DFT results

Compound; Space group; Case; Method; Remark; Theoretical energy gap [eV]; lab value
ordered In₀.₅Ga₀.₅N; P3m1; using the InAlN₂ cell parameters; r2SCAN+rVV10; -; 0.8; In0.5Ga0.5N (alloy, wurtzite, P63mc): band gap 1.75 eV (film, 295 K, optical absorption)
ordered Ge₀.₇Sn₀.₃; Imm2; -; r²SCAN; -; 0.0; -
Ga₂AlP₃; I4̄m2; -; HSE06@PBE; -; 2.3; -
HfS2; -; sheet, +4% uniaxial strain along a shortest lattice vector; HSE; -; 1.8; -
Y4PSe3; Pm-3m; -; GGA-PBE; -; 0.0; -
Au₄InSb; F4̄3m; pressurized to 8 GPa; HSE; -; 0.0; -
Ge5SiN8; F-43m; -3% biaxial strain in the (001) plane; GLLB-SC; -; 3.5; -
WSbI; P6̄m2; -; r²SCAN; -; 0.0; -
V₃B₄; Immm; -1.6% (001) biaxial strain; optB88-vdW; -; 0.0; -
CsLiTaNbO6; R3m; -; HSE06@PBE; -; 4.4; -
AgTa2Sb3; P-4m2; -; GGA-PBEsol; -; 0.0; -
Ba₂ZrPbO₆; P4/mmm; -1.2% (001) biaxial strain; HSE06@PBE; -; 1.6; -
ε-gallium(II) selenide; -; -; HSE; -; 1.7; band gap 2.1 eV (layered bulk, photoluminescence)
BiSbTe3; R3m; -; revPBE+D3(BJ); doubtful: the gap is so narrow that the bands may be crossed or inverted; 0.1; -
Sn₄S₂TeSe; Pm; -; rVV10; -; 0.5; -
alpha-manganese monosulfide; Fm3̄m; pressurized to 3 GPa; HSEsol; not the ground state; 0.0; -
RbGaCuAs₂; P4̄m2; pressurized to 6 GPa; rSCAN; -; 0.0; -
ordered Sc₀.₇₅Al₀.₂₅N; I4/mmm; +0.5% (001) biaxial strain; GGA-PBEsol; -; 0.3; -
Ga₂AlPAs₂; Pm; +2% (001) biaxial strain; GGA-PBE; -; 0.9; -
GaAlIn2N4; Pmm2; -; DFT-LDA; -; 0.4; -
ZrTaTe4; P-3m1; -; rev-vdW-DF2; -; 0.0; -
Na₄MoWO₈; F4̄3m; +1.2% [110] uniaxial strain; r²SCAN; -; 4.9; -
SrRuPt; Imma; -; rSCAN; -; 0.0; -
LaLuAl₂O₆; I4̄2m; -1.5% (001) biaxial strain; GGA-PBE; -; 3.8; -